compound, space group, system, theory, remark, result, measured
SiO2, P6222, -0.5% uniaxial strain along [0001], non-SCC DFTB (tight binding), -, volume per atom 13.0 Å³/atom, unstrained SiO2 (P6222): volume = 13.23 Å³/atom (diffraction)
TiSiO4, C2, -, GGA-PBEsol, doubtful: it includes the strain energy of another functional's geometry, E_form -2.82 eV per atom, -
TiGeC2, P63mc, -, GGA-PBEsol, doubtful, mh* (harmonic average over directions) 1.052 m_e, -
Cd5SeTe4, I-4, +3% uniaxial strain along [110], LDA, -, mh* (harmonic average over directions) 0.110 m_e; strain energy per atom 3.025 meV atom⁻¹; applied uniaxial stress (σ > 0 for tension) 1.022 GPa, -
trigonal GePbCSn, P3m1, -, GGA-PBE, -, frequency of the lowest Γ-point optical mode (negative values denote imaginary frequencies) 34.20 cm-1, -
monoclinic NbTaAsP, Cm, -2.4% strain applied along the [010] axis, GGA-PBE, -, strain energy per atom 6.358 meV atom⁻¹; applied uniaxial stress (σ > 0 for tension) -5.125 GPa, -
monoclinic Al2GaInO6, Cm, (010)-plane biaxial strain: +1.5%, PBE+D3(BJ), -, computed band gap 2.61 eV, -
monoclinic As2Te3, C2/m, -, PET-OMAD-S+D3(BJ) (machine-learned potential), -, volume per atom 25.7 Å³/atom, volume = 28.47 Å³/atom (diffraction)
orthorhombic HgTe5, Pmna, -, GGA-PBEsol, -, crystallographic density Dx 7.501 g/cm3; nearest-neighbor distance averaged over all atoms 2.996 Å; a-axis length 7.854 Å; unit-cell edge length b 6.096 Å; lattice parameter c 7.755 Å; average distance from the Hg site to its 6 nearest neighbors 3.097 Å, -
trigonal AlAgTe2, P-3m1, (0001)-plane biaxial strain: +1.5%, PW91, -, mean density of states in a window of roughly ±0.2 eV centred on EF 0.168 states/eV per atom; mean magnitude of the group velocity on the Fermi surface 4.286 10⁵ m/s; strain energy per atom 2.706 meV atom⁻¹; average of the two in-plane principal stresses (tension taken as positive) 1.145 GPa, -
tetragonal HgZn2SeTe2, I-4m2, -, WC, -, E_form -0.37 eV per atom, -
orthorhombic LiNaSb2Se4, Pmm2, -1% strain applied along the [001] axis, HSE, -, computed Eg^dir 0.498 eV, -